Benchmark for beta-Ti

Volume
- calculated, DFT-HSE06: 17.2 Å³/atom
- calculated, DFT-r2SCAN: 17.21 Å³/atom
- calculated, r²SCAN+D3(BJ): 16.77 Å³/atom
- calculated, WC: 16.5 Å³/atom
- calculated, r²SCAN+SOC: 17.18 Å³/atom
- calculated, revTPSS: 16.59 Å³/atom
- calculated, optB88-vdW: 16.96 Å³/atom
- calculated, PET-MAD-S 1.6 (machine-learned potential): 17.32 Å³/atom
- calculated, revPBE: 17.6 Å³/atom
- calculated, DFT-PBEsol: 16.51 Å³/atom
- calculated, DFT (LDA): 15.85 Å³/atom
- calculated, r²SCAN+rVV10: 17.06 Å³/atom
- calculated, PET-OMAD-S (machine-learned potential): 16.51 Å³/atom
- calculated, DFT-PBE: 17.24 Å³/atom
- lab: 17.68 Å³/atom (298 K, diffraction)

Lattice constant a
- calculated, DFT-PBE: 3.253 Å
- calculated, DFT-r2SCAN: 3.254 Å
- calculated, DFT-PBEsol: 3.207 Å
- calculated, DFT (LDA): 3.162 Å
- lab: 3.306 Å (β, bcc, high-temperature phase, above 880 °C)

Bulk modulus
- calculated, DFT-r2SCAN: 101.2 GPa
- calculated, r²SCAN+rVV10: 102.4 GPa
- calculated, SevenNet-0 (machine-learned potential): 93.48 GPa
- calculated, EAM (force field): 112.9 GPa
- lab: 89.6 GPa (β, adiabatic, just above the α-β transformation temperature)